{"compound": "Rb2AsOF5", "space_group": "#107", "system": "(110) plane strained biaxially by +0.5%", "method": "DFT (r2SCAN)", "lattice constant a [Å]": 5.904, "lattice constant c [Å]": 9.037, "density [g/cm³]": 3.762, "mean distance to the nearest neighbour [Å]": 2.037, "shortest distance from Rb to its first shell of neighbours [Å]": 2.993, "longest distance from Rb to its first shell of neighbours [Å]": 3.171}
{"compound": "TiNbMoAl", "space_group": "#99", "observed": "TiNbMoAl (bcc, Im-3m): density 6.5 g/cm³", "method": "DFT (r2SCAN)", "lattice constant a [Å]": 3.267, "lattice constant c [Å]": 6.145, "density [g/cm³]": 6.675, "mean distance to the nearest neighbour [Å]": 2.748, "mean distance from Nb to its 14 nearest neighbours [Å]": 2.966}
{"compound": "Ca2AsPS6", "space_group": "R3", "system": "-1% biaxial strain in the (0001) plane", "method": "HSE06+D3", "lattice constant a [Å]": 6.501, "lattice constant c [Å]": 20.23, "density [g/cm³]": 2.546, "mean distance to the nearest neighbour [Å]": 2.233, "shortest distance from Ca to its first shell of neighbours [Å]": 2.812, "longest distance from Ca to its first shell of neighbours [Å]": 2.900}
{"compound": "L12 TiPt3", "space_group": "#221", "system": "under an applied pressure of 12 GPa", "observed": "TiPt3 (L1_2, Pm-3m) at ambient pressure: a = 3.898 Å (298 K)", "method": "DFT (r2SCAN)", "lattice constant a [Å]": 3.866, "density [g/cm³]": 18.19, "mean distance to the nearest neighbour [Å]": 2.734, "shortest distance from Pt to its first shell of neighbours [Å]": 2.734, "longest distance from Pt to its first shell of neighbours [Å]": 2.734, "change in volume [%]": -4.109}
{"compound": "PtCuAl", "space_group": "#44", "method": "DFT (r2SCAN)", "lattice constant a [Å]": 2.795, "lattice constant b [Å]": 3.524, "lattice constant c [Å]": 8.213, "density [g/cm³]": 11.72, "mean distance to the nearest neighbour [Å]": 2.610}
{"compound": "TaMoS4", "space_group": "#1", "method": "r2SCAN+D3(BJ)", "lattice constant a [Å]": 3.258, "lattice constant b [Å]": 5.648, "lattice constant c [Å]": 6.327, "density [g/cm³]": 6.053, "mean distance to the nearest neighbour [Å]": 2.422, "mean distance from Mo to its 6 nearest neighbours [Å]": 2.419}
{"compound": "Hf4CN", "space_group": "Cmmm", "method": "DFT (r2SCAN)", "lattice constant a [Å]": 7.578, "lattice constant b [Å]": 7.591, "lattice constant c [Å]": 3.299, "density [g/cm³]": 12.95, "mean distance to the nearest neighbour [Å]": 2.248}
{"compound": "ScTi2N3", "space_group": "#71", "method": "DFT (r2SCAN)", "lattice constant a [Å]": 3.044, "lattice constant b [Å]": 4.318, "lattice constant c [Å]": 9.146, "density [g/cm³]": 5.047, "mean distance to the nearest neighbour [Å]": 2.133}
{"compound": "3R-molybdenum diselenide", "space_group": "#160", "system": "-2.4% [0001] uniaxial strain", "observed": "unstrained MoSe2 (3-layer polytype, R3m): a = 3.292, c = 19.392 Å (powder); unstrained MoSe2 (hexagonal, P63/mmc): density 6.9 g/cm³ (298 K)", "method": "r2SCAN+D3(BJ)", "lattice constant a [Å]": 3.311, "lattice constant c [Å]": 18.99, "density [g/cm³]": 7.015, "mean distance to the nearest neighbour [Å]": 2.525, "shortest distance from Se to its first shell of neighbours [Å]": 2.524, "longest distance from Se to its first shell of neighbours [Å]": 2.526}
{"compound": "WSTe", "space_group": "#6", "method": "r2SCAN+D3(BJ)", "lattice constant a [Å]": 5.721, "lattice constant b [Å]": 3.341, "lattice constant c [Å]": 7.119, "density [g/cm³]": 8.501, "mean distance to the nearest neighbour [Å]": 2.501, "mean distance from S to its 3 nearest neighbours [Å]": 2.402}
{"compound": "Al4BAs3Sb2", "space_group": "#160", "system": "under an applied pressure of 0.5 GPa", "method": "DFT (r2SCAN)", "lattice constant a [Å]": 4.040, "lattice constant c [Å]": 49.94, "density [g/cm³]": 4.143, "mean distance to the nearest neighbour [Å]": 2.408, "shortest distance from As to its first shell of neighbours [Å]": 2.074, "longest distance from As to its first shell of neighbours [Å]": 2.466}
{"compound": "Cs2ZnF5", "space_group": "P4/mmm", "system": "-1% biaxial strain in the (001) plane", "method": "DFT (r2SCAN)", "lattice constant a [Å]": 6.362, "lattice constant c [Å]": 4.165, "density [g/cm³]": 4.197, "mean distance to the nearest neighbour [Å]": 2.213, "shortest distance from Cs to its first shell of neighbours [Å]": 3.087, "longest distance from Cs to its first shell of neighbours [Å]": 3.181}
{"compound": "rhombohedral aluminum carbide", "observed": "a = 3.33, c = 24.94 Å (D71), density 2.99 g/cm³ (hexagonal)", "method": "DFT (r2SCAN)", "lattice constant a [Å]": 3.337, "lattice constant c [Å]": 24.95, "density [g/cm³]": 2.981, "mean distance to the nearest neighbour [Å]": 1.962, "shortest distance from Al to its first shell of neighbours [Å]": 1.914, "longest distance from Al to its first shell of neighbours [Å]": 2.161}
{"compound": "ordered W0.5Mo0.5S0.25Se1.75", "space_group": "#156", "method": "r2SCAN+rVV10", "lattice constant a [Å]": 3.286, "lattice constant c [Å]": 26.08, "density [g/cm³]": 7.795, "mean distance to the nearest neighbour [Å]": 2.509}
{"compound": "Al2SnSi3O11", "space_group": "P1", "method": "r2SCAN+D3(BJ)", "lattice constant a [Å]": 5.231, "lattice constant b [Å]": 5.258, "lattice constant c [Å]": 9.430, "density [g/cm³]": 3.197, "mean distance to the nearest neighbour [Å]": 1.662}
{"compound": "hafnia (HfO2)", "space_group": "#12", "observed": "HfO2 (phase not stated): density 10.1 g/cm³", "method": "hybrid DFT (HSE06)", "lattice constant a [Å]": 6.095, "lattice constant b [Å]": 8.858, "lattice constant c [Å]": 5.690, "density [g/cm³]": 7.996, "mean distance to the nearest neighbour [Å]": 2.049, "β of the conventional cell [°]": 121.4}